{"formula": "NaLiAl2O4", "sg": "C2221", "xc": "MACE-MPA-0 (machine-learned potential)", "volume [Å³/atom]": 12.0}
{"formula": "Al3Ga5As8", "sg": "P3m1", "case": "12% unlike-species pairs, P3m1 ordering", "xc": "GFN1-xTB (tight binding)", "volume [Å³/atom]": 23.1}
{"formula": "Pb2AsVO6", "sg": "P4/mmm", "xc": "PET-OMat-S (machine-learned potential)", "volume [Å³/atom]": 12.5}
{"formula": "Bi2W3Sc3", "sg": "Amm2", "case": "external pressure of 2 GPa", "xc": "PET-OMAD-S (machine-learned potential)", "volume [Å³/atom]": 19.8}
{"formula": "Zn3HgTe4", "sg": "P3m1", "case": "+3% isotropic strain within the (11-20) plane", "xc": "PBEsol", "volume [Å³/atom]": 30.6}
{"formula": "Cu", "sg": "Fm-3m", "experiment": "volume 11.81 Å³/atom (diffraction)", "xc": "LDA", "volume [Å³/atom]": 10.9}
{"formula": "LaB6", "sg": "Pm-3m", "case": "under uniaxial strain of -0.75% in the [001] direction", "experiment": "unstrained LaB6 (Pm-3m): volume 10.26 Å³/atom (diffraction)", "xc": "SCAN", "volume [Å³/atom]": 10.1}
{"formula": "Ni3Si", "sg": "Pm-3m", "xc": "PBE", "volume [Å³/atom]": 10.8}
{"formula": "InGa3N4", "sg": "Cm", "case": "+1.5% biaxial strain in the (100) plane", "xc": "PET-OMAD-S+D3(BJ) (machine-learned potential)", "volume [Å³/atom]": 12.4}
{"formula": "Al4CuNi3", "sg": "R-3m", "case": "+2% isotropic strain within the (0001) plane", "xc": "rVV10", "volume [Å³/atom]": 12.9}
{"formula": "MoMn2Sr3O9", "sg": "P63/mmc", "xc": "PBE+U", "volume [Å³/atom]": 13.0}
{"formula": "SiGe", "sg": "Cm", "xc": "PBE", "volume [Å³/atom]": 22.1}
{"formula": "ZnAgPt6", "sg": "P4/mmm", "case": "under uniaxial strain of +0.5% in the [100] direction", "xc": "PET-OMAD-S (machine-learned potential)", "volume [Å³/atom]": 14.9}
{"formula": "Ni5Co4Fe2Mn", "sg": "Pmmm", "case": "under uniaxial strain of +1.2% in the [001] direction", "xc": "PBEsol", "volume [Å³/atom]": 10.6}
{"formula": "Bi2TaSbO10", "sg": "P4mm", "case": "external pressure of 1.5 GPa", "xc": "WC", "volume [Å³/atom]": 21.4}
{"formula": "Sn3HfO8", "sg": "Cmmm", "xc": "PET-OMAD-S+D3(BJ) (machine-learned potential)", "volume [Å³/atom]": 12.1}
{"formula": "Cd2Cu2N", "sg": "P4/mmm", "case": "external pressure of 3 GPa", "xc": "r2SCAN", "volume [Å³/atom]": 15.1}
{"formula": "PbSi3C2Ge2", "sg": "Amm2", "xc": "MACE-MPA-0 (machine-learned potential)", "remark": "doubtful: it relaxed to a cell whose proportions differ from the given one's by over 8%", "volume [Å³/atom]": 17.2}
{"formula": "NiPt2Fe", "sg": "P4/mmm", "case": "under uniaxial strain of -1.2% in the [001] direction", "xc": "PBE", "volume [Å³/atom]": 13.6}
{"formula": "Li2TaNbO6", "sg": "R-3", "case": "+1.2% biaxial strain in the (0001) plane", "xc": "PBEsol", "volume [Å³/atom]": 10.7}
{"formula": "SnO2", "sg": "Fd-3m", "experiment": "SnO2 (P42/mnm): volume 11.92 Å³/atom (diffraction)", "xc": "PET-OMat-S (machine-learned potential)", "volume [Å³/atom]": 29.4}
{"formula": "BiAsSe2", "sg": "P3m1", "xc": "PBE+D3(BJ)", "volume [Å³/atom]": 25.5}
{"formula": "MoTe4Br", "sg": "P-1", "case": "external pressure of 2 GPa", "xc": "r²SCAN+rVV10", "volume [Å³/atom]": 28.5}
{"formula": "FeRuSi4", "sg": "P4/mmm", "xc": "AM05", "volume [Å³/atom]": 13.6}
{"formula": "Pt2SeTe3", "sg": "C2/m", "xc": "SevenNet-0 (machine-learned potential)", "remark": "doubtful: it relaxed to a cell whose proportions differ from the given one's by over 8%", "volume [Å³/atom]": 25.6}
{"formula": "MoW2O9", "sg": "P-3m1", "case": "under uniaxial strain of -0.8% in the [0001] direction", "xc": "PBEsol", "volume [Å³/atom]": 13.7}
{"formula": "Si7C4Ge3", "sg": "R3m", "case": "external pressure of 3 GPa", "xc": "PET-OMAD-S (machine-learned potential)", "volume [Å³/atom]": 13.5}
{"formula": "Bi2S3", "sg": "R-3m", "experiment": "Bi2S3 (Pnma): volume 25.36 Å³/atom (diffraction)", "xc": "rev-vdW-DF2", "volume [Å³/atom]": 26.1}
{"formula": "anti-Ruddlesden-Popper Sr4P2O", "sg": "I4/mmm", "case": "+1.5% biaxial strain in the (001) plane", "xc": "PET-OMAD-S (machine-learned potential)", "volume [Å³/atom]": 26.2}
{"formula": "Ta2CN", "sg": "P4/nmm", "case": "+2% isotropic strain within the (100) plane", "xc": "SevenNet-0 (machine-learned potential)", "volume [Å³/atom]": 11.3}
{"formula": "SnPbO2", "sg": "P4/nmm", "case": "+0.8% isotropic strain within the (001) plane", "xc": "PBE+D3(BJ)", "volume [Å³/atom]": 19.1}
{"formula": "L12 Al3Sc", "xc": "PBE", "volume [Å³/atom]": 17.3}